With r²SCAN+SOC, we obtain for ordered LaAs₀.₈Sb₀.₂ (Immm) a density of electronic states g(E) within roughly 0.4 eV on either side of the Fermi level of 0.111 states/eV per atom.
With r²SCAN+rVV10, we obtain for a B dopant on a Te site in Hf3 Te2 (I4/mmm) (dopant: B, 25%) a density of electronic states g(E) within roughly 0.4 eV on either side of the Fermi level of 0.466 states/eV per atom.
Calculations on Mo5 W2 (I4/mmm) with mBEEF yield a density of electronic states g(E) within roughly 0.4 eV on either side of the Fermi level of 0.563 states/eV per atom.
Calculations on a neutral Mg vacancy (site 2 of 2) in Mg2YSi2 (P4/mmm) (30-atom cell) with HSEsol yield a density of electronic states g(E) within roughly 0.4 eV on either side of the Fermi level of 0.254 states/eV per atom.
Calculations on a neutral O interstitial in Zr4RhGa (I422) (24-atom cell) with r²SCAN+D3(BJ) yield a density of electronic states g(E) within roughly 0.4 eV on either side of the Fermi level of 0.930 states/eV per atom.
With HSE06 hybrid DFT, we obtain for C1 Mn3 Sn1 (Cmcm) (remark: doubtful: it relaxed to a cell whose proportions differ from the given one's by over 8%) a density of electronic states g(E) within roughly 0.4 eV on either side of the Fermi level of 0.223 states/eV per atom, an electron spin polarization in an energy window around EF of 14.74 % and a largest local magnetic moment (spin contribution) of 3.914 μB. When C1 Mn3 Sn1 (cubic antiperovskite, Pm-3m) is measured, the ordered moment is 2.4 μB (powder, for Mn, neutron diffraction).
Calculations on a neutral Ti-on-Zr antisite in ordered Zr₀.₂₅Ti₀.₇₅Fe (P4/mmm) (supercell size: 32 atoms) with r²SCAN+rVV10 (remark: doubtful) yield a density of electronic states g(E) within roughly 0.4 eV on either side of the Fermi level of 0.378 states/eV per atom.
With v2-sregTM, we obtain for Nb substituting for Ti in Ti3Cr2Si3 (P63/mcm) (1 in 12) a density of electronic states g(E) within roughly 0.4 eV on either side of the Fermi level of 0.780 states/eV per atom.